Calculated properties

[MACE-MPA-0 (machine-learned potential)] Pb2Si6C7Ge [P3m1]: lowest Γ-point phonon frequency excluding acoustic modes (imaginary reported as negative) = 15.00 cm-1
[PBEsol] Ti2VCu3 [P3m1], at 15 gigapascals: density of states within about 0.2 eV of the Fermi energy = 0.828 states/eV per atom
[MACE-MPA-0+D3(BJ) (machine-learned potential)] half-Heusler titanium nickel tin: longitudinal acoustic velocity (polycrystalline average) = 5.421 km/s, shear sound speed (polycrystalline) = 2.737 km/s, ΘD (elastic) = 355.7 K; vs lab value: Debye temperature 417 K (calorimetric, low-temperature specific heat)
[LDA] ScB3N4 [Pmm2]: density of states within about 0.2 eV of the Fermi energy = 0.151 states/eV per atom
[PBEsol] WMo3S7Se [P3m1], +2% biaxial strain in the (0001) plane, other dimensions held (remark: doubtful: the gap is so narrow that the bands may be inverted): mh* (harmonic average over directions) = 0.820 m_e
[GFN1-xTB (tight binding)] TiMoS4 [P-6m2] (remark: doubtful: it relaxed to a cell whose proportions differ from the given one's by over 8%): single-crystal elastic constant C33 = 81.63 GPa, single-crystal elastic constant C44 = 3.42 GPa
[vdW-DF2] Ga2Al2SnO8 [C2/m]: electron effective mass m* = 0.33 m_e
[r2SCAN+D3(BJ)] ordered WSe1.5S0.5 [Cm]: length of lattice vector a = 11.32 Å, lattice parameter b = 6.532 Å, lattice constant c = 7.488 Å, mass per unit volume = 8.811 g/cm³, average nearest-neighbor distance = 2.466 Å, lattice angle β of the conventional cell = 119.9 °